First-principles data

AgIn2S3I (Cm, #8) was studied in MACE-MPA-0+D3(BJ) (machine-learned potential), where its lowest optical phonon at the zone centre (negative if imaginary) equals 19.73 cm⁻¹. ZrRh2Ni (P4/mmm) was studied in SevenNet-l3i5 (machine-learned potential), where its formation energy equals -0.64 eV/atom. HfZr2Ti3N6 (C2/m, #12) was studied in r2SCAN+rVV10, where its computed band gap equals 0.00 eV. Within PET-OMAD-S (machine-learned potential), ordered ZnIn0.5Ga1.5O4 (R-3m, #166) is found to have a shear modulus (Hill average) of 69.23 GPa, a Young's modulus (Hill average) of 182.7 GPa, an elastic constant C11 of 272.9 GPa, an elastic constant C12 of 116.4 GPa, an elastic constant C13 of 106.8 GPa and an elastic constant C33 of 315.4 GPa. Within hybrid DFT (HSE06), RuIn3 (P42/mnm, #136) ((110) plane strained biaxially by +2%) is found to have a computed smallest direct gap of 0.916 eV, an energy relative to the unstrained cell of 9.884 meV/atom and a mean in-plane stress, positive in tension of 3.451 GPa. Within vdW-DF-cx, ordered Ba0.5Sr1.5Pd2Ag (C2, #5) (remark: doubtful: it includes the strain energy of another functional's geometry) is found to have a formation energy of -0.50 eV/atom. Within hybrid DFT (HSE06), ScPdCuGe2 (I-4m2, #119) ((001) plane strained biaxially by -2.4%) is found to have a density of states within about 0.2 eV of the Fermi level of 0.292 states/eV per atom, an energy relative to the unstrained cell of 8.144 meV/atom and a mean in-plane stress, positive in tension of -3.761 GPa. Within vdW-DF3-opt2, cubic spinel Zn2GeO4 (Fd-3m, #227) is found to have a computed smallest direct gap of 1.329 eV. In experiments on Zn2GeO4 (R-3), the band gap is 4.68 eV. ordered AlTa0.5Nb0.5O4 (Imm2, #44) was studied in PBEsol0+SOC, where its transverse speed of sound in a polycrystal equals 4.554 km/s and its elastic Debye temperature equals 699.0 K. Within PET-MAD-S 1.6 (machine-learned potential), BaLa2Zn3 (P4/mmm, #123) is found to have a bulk modulus of 37 GPa. HfPtNiCu (F-43m, #216) was studied in SOGGA, where its computed band gap equals 0.00 eV. Pb3SeTe2 (Immm) was studied in DFT (LDA) (remark: doubtful: it includes the strain energy of another functional's geometry), where its formation energy equals -0.37 eV/atom. Within AM05, V2Ni2PtPd (Pmm2, #25) ((100) plane strained biaxially by -1.5%) is found to have a density of states within about 0.2 eV of the Fermi level of 0.829 states/eV per atom, an energy relative to the unstrained cell of 8.192 meV/atom and a mean in-plane stress, positive in tension of -6.658 GPa. Within DFT (r2SCAN), NaGaO2 (R-3m) (+1% biaxial strain in the (0001) plane) is found to have a lattice constant a of 3.007 Å, a lattice constant c of 15.87 Å, a density of 4.998 g/cm³, a mean distance to the nearest neighbour of 2.110 Å, a shortest distance from Na to its first shell of neighbours of 2.361 Å and a longest distance from Na to its first shell of neighbours of 2.361 Å. In experiments on unstrained NaGaO2 (β-NaFeO2 type, Pna21), the density is 3.91 g/cm³. Within DFT (LDA), Li2Ge (Cmcm, #63) is found to have a formation energy of -0.37 eV/atom. Ti3MnFe2 (P4/mmm) (at 4 GPa) was studied in SCAN, where its magnetic moment equals 0.09 μB/atom. HfO2 (Pca21, #29) (+1% [100] uniaxial strain, lateral dimensions fixed) was studied in CAM-B3LYP, where its computed smallest direct gap equals 9.490 eV. Experimentally, unstrained HfO2 (monoclinic, P21/c) has a smallest direct gap of 5.61 eV (powder, 300 K, diffuse reflectance). Within DFT (r2SCAN), LaRhP (I41md, #109) (uniaxial strain ε = -0.8% along [110]) is found to have a lattice constant a of 4.133 Å, a lattice constant c of 14.40 Å, a density of 7.366 g/cm³, a mean distance to the nearest neighbour of 2.634 Å, a shortest distance from P to its first shell of neighbours of 2.389 Å and a longest distance from P to its first shell of neighbours of 2.402 Å. In the lab, unstrained LaRhP (I41md) shows a = 4.185 Å. ordered Rb0.5Na0.5LiSe (P4mm, #99) was studied in DFT (PBEsol), where its lowest optical phonon at the zone centre (negative if imaginary) equals 74.95 cm⁻¹, its mean electronic relative permittivity equals 4.277, its long-wavelength refractive index (mean over directions) equals 2.068 and its birefringence (extraordinary less ordinary index) equals -0.056. Within PET-OMAD-S (machine-learned potential), CdGa4P4S (R3m, #160) is found to have a shear modulus (Hill average) of 38.97 GPa, a Young's modulus (Hill average) of 99.56 GPa, an elastic constant C11 of 132.1 GPa, an elastic constant C12 of 46.76 GPa, an elastic constant C13 of 40.32 GPa and an elastic constant C33 of 152.4 GPa. ordered Mo0.25W0.75 (P4/mmm, #123) was studied in HISS, where its computed band gap equals 0.00 eV. Sr2NaLaIr (P4/mmm, #123) (at the lattice parameters of Sr2CaLaIr) was studied in DFT (PBEsol), where its resistivity from phonons at 300 K (in the basal plane) equals 34.72 μΩ cm, its resistivity from phonons at 300 K (along c) equals 38.91 μΩ cm, its electron-phonon coupling constant λ equals 0.221 and its electrons' mean free path at 300 K equals 8.223 nm. ordered Mn3In0.5Ga0.5C (Fm-3m, #225) (uniaxial strain ε = +1% along [001]) was studied in DFT (r2SCAN), where its computed band gap equals 0.00 eV. Within DFT (r2SCAN), hcp Pd (P63/mmc) is found to have a volume of 15.1 Å³/atom. In the lab, Pd (Fm-3m) shows a volume of 14.71 Å³/atom (diffraction). Sc2GeSb2Te7 (P-3m1, #164) ((0001) plane strained biaxially by +1%) was studied in rVV10, where its volume equals 32.3 Å³/atom. Within r2SCAN+D3(BJ), Ga2Si2O7 (C2/m) is found to have a static dielectric constant of 11.6. Within AM05, WCrB2 (Amm2) (remark: doubtful: it includes the strain energy of another functional's geometry) is found to have a formation energy of -0.51 eV/atom. Within SG4, ordered In0.25Ga0.75As (Pm, #6) is found to have a highest zone-centre vibration of the computed cell of 263.6 cm⁻¹. Cs2Rb2BeAsP (R3m, #160) was studied in BEEF-vdW, where its longitudinal speed of sound in a polycrystal equals 2.533 km/s, its transverse speed of sound in a polycrystal equals 1.300 km/s and its elastic Debye temperature equals 124.8 K. BaAgI2Br (C2) was studied in SevenNet-0+D3(BJ) (machine-learned potential), where its formation energy equals -1.52 eV/atom. Within DFT (r2SCAN), TiO2(B) (C2/m) (-0.5% uniaxial strain along [010]) is found to have a computed smallest direct gap of 3.416 eV. Experimentally, unstrained TiO2 (anatase, I41/amd) has a smallest direct gap of 3.98 eV (experiment quoted from earlier work). Within DFT (r2SCAN), AgZnAlTe3 (P1, #1) is found to have a highest zone-centre vibration of the computed cell of 328.8 cm⁻¹.